First-principles data

1. PtNiCu6 (space group P4/mmm, #123): DFT-PBEsol volume 11.6 Å³ per atom
2. alpha-iron: MEAM (force field) volume 11.7 Å³ per atom; vs measured: volume = 11.64 Å³/atom (10 K, diffraction)
3. TaMoSe2Te2 (space group P3m1, #156), +2.4% equibiaxial strain in (0001): rev-vdW-DF2 volume 24.6 Å³ per atom
4. TiMoCS (space group P-6m2, #187): MACE-MPA-0 (machine-learned potential) volume 12.5 Å³ per atom
5. MgHgF3 (space group Pm-3m, #221): DFT-PBEsol volume 12.8 Å³ per atom
6. ZrNi6Ge3Si3 (space group P-6m2, #187): DFT-PBE volume 13.1 Å³ per atom
7. ordered InP0.25Sb0.75 (space group Cm, #8), +0.8% equibiaxial strain in (010): DFT-PBEsol volume 32.5 Å³ per atom
8. zirconium(IV) sulfide (space group P-3m1, #164), -0.75% equibiaxial strain in (0001): PBE+D3(BJ) volume 21.5 Å³ per atom
9. Ti3MoN2 (space group Imm2, #44): DFT-r2SCAN volume 12.5 Å³ per atom
10. GaAl2SbAs2 (space group P3m1, #156): PET-MAD-S 1.6 (machine-learned potential) volume 25.0 Å³ per atom
11. RbF (space group Fm-3m), +1% uniaxial strain along [110]: DFT (LDA) volume 20.5 Å³ per atom; vs measured: unstrained RbF (Fm-3m): volume = 22.43 Å³/atom (diffraction)
12. Sc5In2N7 (space group I4/mmm, #139), -0.75% equibiaxial strain in (001): DFT-PBEsol volume 11.5 Å³ per atom
13. CaPd2As2 (space group I4/mmm), -3% biaxial strain in the (001) plane: PET-OMat-S (machine-learned potential) volume 19.0 Å³ per atom
14. HfZr2O6 (space group Immm, #71), at p = 5 GPa: MACE-MPA-0 (machine-learned potential) volume 11.0 Å³ per atom
15. zirconium trichloride (space group P6_3/mcm, #193): DFT (LDA) volume 23.8 Å³ per atom; vs measured: ZrCl3 (C2/m): volume = 40.84 Å³/atom (diffraction)
16. SiSbCl (space group P3m1, #156): rev-vdW-DF2 volume 25.3 Å³ per atom
17. ZrO2 (space group P42/nmc), -0.75% uniaxial strain along [110]: PET-MAD-S 1.6 (machine-learned potential) volume 11.3 Å³ per atom; vs measured: unstrained ZrO2 (P42/nmc): volume = 11.16 Å³/atom (diffraction)
18. ordered W0.5Mo0.5SSe (space group P3m1, #156): GFN1-xTB (tight binding) volume 18.2 Å³ per atom
19. Ru2CoNi2Si10 (space group R3m), at 8 GPa: DFT-r2SCAN volume 13.0 Å³ per atom
20. PdNi3 (space group Cmmm, #65), -1.2% equibiaxial strain in (100): MACE-MPA-0 (machine-learned potential) volume 12.0 Å³ per atom
21. Li2GeO3 (space group Cmc21), -0.5% biaxial strain in the (010) plane: rigid-ion Morse (force field) volume 10.9 Å³ per atom; vs measured: unstrained Li2GeO3 (Cmc21): volume = 10.66 Å³/atom (diffraction)
22. ScSbGe2Te2 (space group P4mm), +1% biaxial strain in the (001) plane: DFT-PBEsol volume 23.4 Å³ per atom
23. In3PAs2 (space group C222_1, #20): PET-MAD-S 1.6 (machine-learned potential) volume 27.5 Å³ per atom
24. Ga2AlPAs2 (space group Cm, #8), -1% equibiaxial strain in (001): PET-OMAD-S (machine-learned potential) volume 21.6 Å³ per atom
25. fluorite-type stannic oxide (space group Fm-3m, #225): DFT (LDA) volume 10.7 Å³ per atom; vs measured: SnO2 (P42/mnm): volume = 11.92 Å³/atom (diffraction)
26. CrMnFe2O6 (space group P21/m): PBE+U volume 10.2 Å³ per atom
27. PtMn (space group P4/mmm): DFT-r2SCAN volume 14.8 Å³ per atom; vs measured: volume = 13.79 Å³/atom (diffraction)
28. ordered AlTa0.5Nb0.5O4 (space group Cm, #8), [100] axis strained uniaxially by +2%: DFT-PBEsol volume 12.0 Å³ per atom
29. LiCu3O2 (space group R-3m, #166), at p = 2.5 GPa: PBE+D3(BJ) volume 12.2 Å³ per atom
30. V2CP (space group P4/mmm, #123): DFT-PBEsol volume 11.1 Å³ per atom
31. Na2La2Sn3O10 (space group I4/mmm, #139): DFT-PBEsol volume 14.0 Å³ per atom
32. CsW3O9 (space group P6/mmm, #191), [0001] axis strained uniaxially by -1%: DFT-PBEsol volume 13.9 Å³ per atom